DFT results

[PET-MAD-S 1.6 (machine-learned potential)] C2N2NbTi3 in R3m: average volume per atom = 10.2 Å^3/atom
[r2SCAN+D3(BJ)] ordered GaTe0.25Se0.5S0.25 in P2/m: average volume per atom = 25.2 Å^3/atom
[r2SCAN+rVV10] palladium(II) sulfide (PdS) in P4_2/mmc: average volume per atom = 18.6 Å^3/atom [experiment: PdS (P42/m): volume = 17.07 Å³/atom (diffraction)]
[MACE-MPA-0 (machine-learned potential)] In3LuNi3Y2 in Amm2: average volume per atom = 20.2 Å^3/atom
[HSE06] ordered Cs0.5Rb0.5VN2 in F-43m: average volume per atom = 17.5 Å^3/atom
[r2SCAN+D3(BJ)] NiPtS4 in P2/m: average volume per atom = 17.0 Å^3/atom
[r2SCAN+rVV10] ClKMoO5P in P4/nmm: average volume per atom = 16.7 Å^3/atom
[r²SCAN] Cl2Cs2F4Rh in I4/mmm: average volume per atom = 23.2 Å^3/atom
[PBEsol] CoFe5Ni4 in P4/mmm: average volume per atom = 10.8 Å^3/atom
[TM] GeHfMg2O6 in R3 (remark: doubtful: the cell isn't fully relaxed): average volume per atom = 10.5 Å^3/atom
[PBEsol] Ta5W in Cmmm: average volume per atom = 17.3 Å^3/atom
[PBEsol] MgPt2Y in P4/mmm: average volume per atom = 18.1 Å^3/atom
[r²SCAN] AlGa2In3P6 in Cm: average volume per atom = 22.9 Å^3/atom
[r²SCAN] AgInMg2S4 in Cm: average volume per atom = 23.6 Å^3/atom
[N12] AgClI2Na2 in Immm: average volume per atom = 28.7 Å^3/atom
[PBEsol] ordered SrGaTa0.5Nb0.5O5 in P-1: average volume per atom = 13.6 Å^3/atom
[PET-OMat-S (machine-learned potential)] monoclinic HO2Tb: average volume per atom = 11.5 Å^3/atom
[MACE-MPA-0 (machine-learned potential)] La4Fe3CoSn4N4 in I-42m: average volume per atom = 18.0 Å^3/atom
[PBEsol] Sc2FeC2 in C2/m: average volume per atom = 12.6 Å^3/atom
[r2SCAN+rVV10] AlIn4Mg2Sn4Zn in I222: average volume per atom = 24.4 Å^3/atom
[PBEsol] A15 PdV3 in Pm-3n: average volume per atom = 13.4 Å^3/atom [experiment: volume = 13.96 Å³/atom (diffraction)]
[PET-OMAD-S (machine-learned potential)] InAl4P3Sb2 in R3m: average volume per atom = 24.6 Å^3/atom
[HSE06] Cl3Rb in P-1: average volume per atom = 43.2 Å^3/atom
[r²SCAN] zinc(II) selenide (ZnSe) in Pmmn: average volume per atom = 24.6 Å^3/atom [experiment: ZnSe (F-43m): volume = 22.55 Å³/atom (diffraction)]